According to r2SCAN+rVV10, trigonal La2GeCl2 (P-3m1) has a phononic thermal conductivity κ_ph parallel to the crystallographic a axis at room temperature from the BTE at the r2SCAN level of 3.12 W/m-K, a κ_L along b at room temperature (r2SCAN, phonon BTE) of 3.12 W/m-K, a c-axis lattice thermal conductivity at room temperature from the Boltzmann transport equation with r2SCAN of 1.84 W/m-K, a mean free path above which phonons carry half of the heat at room temperature (Boltzmann transport, r²SCAN) of 13.9 nm, an average LTC at room temperature excluding isotope scattering, from r2SCAN Boltzmann transport calculations of 2.72 W/m-K and a 4ph scattering rate Γ_4ph normalised by the total rate for heat-carrying modes at room temperature (BTE with r2SCAN force constants) of 11.0 %. At the r²SCAN level, trigonal BaTiTeO6 (P312) shows a phononic thermal conductivity κ_ph parallel to the crystallographic a axis at room temperature from the BTE at the r2SCAN level of 5.87 W/m-K, a κ_L along b at room temperature (r2SCAN, phonon BTE) of 5.87 W/m-K, a c-axis lattice thermal conductivity at room temperature from the Boltzmann transport equation with r2SCAN of 3.42 W/m-K, a mean free path above which phonons carry half of the heat at room temperature (Boltzmann transport, r²SCAN) of 24.0 nm, an average LTC at room temperature excluding isotope scattering, from r2SCAN Boltzmann transport calculations of 5.09 W/m-K and a 4ph scattering rate Γ_4ph normalised by the total rate for heat-carrying modes at room temperature (BTE with r2SCAN force constants) of 7.1 %. Measurements on GeSe (Pnma) find a thermal conductivity of 2.5 W/(m K) (300 K) and a thermal conductivity of 1.57 W/(m K) (polycrystal, 94% dense, 300 K, laser flash). At the r2SCAN+D4 level, orthorhombic GeSe shows a phononic thermal conductivity κ_ph parallel to the crystallographic a axis at room temperature from the BTE at the r2SCAN level of 1.46 W/m-K, a κ_L along b at room temperature (r2SCAN, phonon BTE) of 9.37 W/m-K, a c-axis lattice thermal conductivity at room temperature from the Boltzmann transport equation with r2SCAN of 3.80 W/m-K, a 4ph scattering rate Γ_4ph normalised by the total rate for heat-carrying modes at room temperature (BTE with r2SCAN force constants) of 11.0 %, a mean free path above which phonons carry half of the heat at room temperature (Boltzmann transport, r²SCAN) of 25.1 nm and an average LTC at room temperature excluding isotope scattering, from r2SCAN Boltzmann transport calculations of 5.13 W/m-K. At the r2SCAN+rVV10 level, monoclinic ordered AgInTe1.5S0.5 (C2) shows a phononic thermal conductivity κ_ph parallel to the crystallographic a axis at room temperature from the BTE at the r2SCAN level of 0.84 W/m-K, a κ_L along b at room temperature (r2SCAN, phonon BTE) of 0.88 W/m-K, a c-axis lattice thermal conductivity at room temperature from the Boltzmann transport equation with r2SCAN of 0.75 W/m-K, a mean free path above which phonons carry half of the heat at room temperature (Boltzmann transport, r²SCAN) of 30.9 nm, an average LTC at room temperature excluding isotope scattering, from r2SCAN Boltzmann transport calculations of 0.80 W/m-K and a 4ph share of heat-carrying phonon scattering at room temperature in vdW-corrected r2SCAN of 29.1 %.